Computed values

As measured, unstrained NbPt3 (P21/m) has a volume of 15.35 Å³/atom (diffraction).
Task: estimate the MACE-MPA-0 (machine-learned potential) result for NbPt3 [Pm-3m, No. 221] ([001] axis strained uniaxially by -0.75%).
Answer: cell volume per atom 16.0 Å³ per atom